Computed values

According to rev-vdW-DF2, a sheet of ZrOS (space group P3m1) (2 layers) has a ⟨dNN⟩ of 2.281 angstrom, a thickness t measured between outermost atomic centres of 7.665 angstrom and a mean spacing of neighbouring layers of 5.234 angstrom.
According to r2SCAN, a (100)-oriented surface of CoPtSi2 (space group Pmn2_1) (film thickness 10.3 Å) has an electron work function of 4.81 eV.
At the PW91 level, the (100) surface of La2NiS4 (space group I4/mmm) (4.7 Å film) (remark: doubtful) shows an electron work function of 5.16 eV.
At the HSE06 level, a (0001)-oriented surface of quartz-type germanium(IV) oxide (film thickness 9.6 Å) shows a valence band maximum below the vacuum level of 9.61 eV.
At the PBEsol level, a (010)-oriented surface of TiTaSi4 (space group Amm2) (film thickness 5.3 Å) shows an electronic DOS in a window of about ±0.2 eV centered on the Fermi energy of 0.640 states/eV per atom.
At the vdW-DF-C09 level, TiTa3Al2C2 (space group P3m1) shows an electronic DOS in a window of about ±0.4 eV centered on the Fermi energy of 0.329 states/eV per atom.
At the revPBE level, a (001)-oriented surface of tetragonal molybdenum(IV) oxide (film thickness 8.0 Å) shows an electron work function of 3.90 eV. When MoO2 (monoclinic distorted rutile, P21/c) is measured, the work function is 5.15 eV (VLEED).
At the MACE-MPA-0 (machine-learned potential) level, neutral V_{Se} in ZrTiS2Se2 (space group P-3m1) (24-atom supercell, elemental reference states) (remark: doubtful: it includes the strain energy of another functional's geometry) shows a formation energy of 1.74 eV.
According to PBEsol, a thin film exposing the (010) face of CoFe (approximately 8 Å thick, {110} in cubic notation, with ruthenium replacing the outermost iron) has an electronic DOS in a window of about ±0.2 eV centered on the Fermi energy of 1.282 states/eV per atom, a degree of spin polarisation around EF of -39.83 % and a highest spin moment of any atom of 2.611 Bohr magnetons.
At the PBE+D3(BJ) level, In3GaSe3S (space group P3m1) shows a lattice parameter along the a axis of 3.916 angstrom and a c lattice constant of 16.40 angstrom.
At the PBE+D3 level, InGa3N4 (space group Cm) shows a calculated energy gap of 1.08 eV. In experiments on InGa3N4 (alloy, P63mc), the band gap is 2.55 eV (film, 105 nm, 295 K, optical transmission).
According to r2SCAN+rVV10, W2Re2S4Te3Se (space group Pm) (remark: doubtful: it includes the strain energy of another functional's geometry) has an E_f of -0.34 eV per atom.
According to PET-OMat-S (machine-learned potential), Li3GdAg4 (space group Im-3m) has a bulk modulus B of 42 GPa.
At the LDA level, Sb_{Ta} in TaSiC2 (space group P6_3mc) (x_Sb = 25%) shows an electronic DOS in a window of about ±0.4 eV centered on the Fermi energy of 0.259 states/eV per atom.
According to MACE-MPA-0 (machine-learned potential), InGaAl2P2N2 (space group Pm) has an E_f of -0.46 eV per atom.
According to HSE03, the (10-10) surface of Zr3Te2S (space group R32) (9.2 Å film) has an electron work function of 3.58 eV.
According to TPSS, a (100)-oriented surface of SrSnN2 (space group P4/nmm) (film thickness 8.0 Å) (remark: doubtful: it includes the strain energy of another functional's geometry) has a surface energy of 0.86 J/m².
At the r2SCAN level, a (100)-oriented surface of TiSi (titanium monosilicide) (space group Cmmm) (film thickness 5.4 Å) shows an electronic DOS in a window of about ±0.2 eV centered on the Fermi energy of 0.747 states/eV per atom.
At the PBEsol level, neutral V_{O} (5-fold site) in BaSrTi2O6 (BST 50/50) (space group R3m) (calculated in a cell of 30 atoms) shows a calculated largest energy gap near the Fermi level of 1.995 eV and a calculated ε(lowest unoccupied) − ε(highest occupied) of 0.000 eV. In the lab, Ba0.5Sr0.5TiO3 (alloy, Pm-3m) shows an optical gap of 3.05 eV (film, spin-coated at 5500 rpm on Si, annealed at 850 C, Tauc plot from reflectance).
At the PBE level, neutral V_{Zn} in Li4Zn4As3P (space group P-43m) (24-atom supercell, elemental reference states) (remark: doubtful: it includes the strain energy of another functional's geometry) shows a formation energy of 1.85 eV.
According to PBEsol, a (001)-oriented surface of NbW2Si6 (space group Fmmm) (film thickness 13.7 Å) has a surface energy of 2.54 J/m².
According to LDA, tausonite (strontium titanium trioxide) has a calculated energy gap of 1.81 eV. Experimentally, it has a band gap of 3.2 eV (bulk).
At the PBEsol level, the (100) surface of In2GaP3 (space group Imm2) (6.1 Å film) shows an E_vac − E_CBM of 4.76 eV.
At the r2SCAN level, a (010)-oriented surface of TlBS3 (space group P2_1/c) (film thickness 11.8 Å) shows an E_vac − E_CBM of 2.66 eV.